r²SCAN-L gives InGa5AsSb5 [P3m1] (+2.4% uniaxial strain along [0001]) an E_strain of 2.827 meV atom⁻¹ and a tension-positive uniaxial stress of 2.173 GPa.

PBEsol+SOC gives IrPtAg2Al4 [P4mm] a near-Fermi-level density of states (DOS, window half-width ≈ 0.2 eV) of 0.302 states/eV per atom.

M06-SX gives Zr4Rh4Sb3As [P-43m] a calculated direct gap E_g,dir of 1.663 eV.

r²SCAN gives CsCl-type CoSi [Pm-3m] (-0.8% uniaxial strain along [001]) a mean magnitude of the group velocity on the Fermi surface of 2.533 10⁵ m/s, a spin polarization P close to the Fermi level of -65.81 %, a largest atomic spin magnetic moment of 0.938 Bohr magnetons, an E_strain of 0.619 meV atom⁻¹ and a tension-positive uniaxial stress of -1.941 GPa.

optPBE-vdW predicts that La3CuZrS7 [P6_3] (biaxially strained by +2.4% in the (10-10) plane) has a calculated energy gap of 1.95 eV.

HSE gives DyCsSe2 [R-3m] (lattice parameters set to DyTlSe2 values) (remark: doubtful: the run may have ended in a false, metastable or unconverged electronic or spin state) a calculated energy gap of 0.00 eV.

optB88-vdW gives beta-SnS [Cmcm] (+2% biaxial strain in the (010) plane) a V/N of 26.5 Å³/atom. Experiment gives unstrained SnS (Pnma) a volume of 24.31 Å³/atom (diffraction).

rev-vdW-DF2 gives TiRuAl [Amm2] a calculated energy gap of 0.00 eV.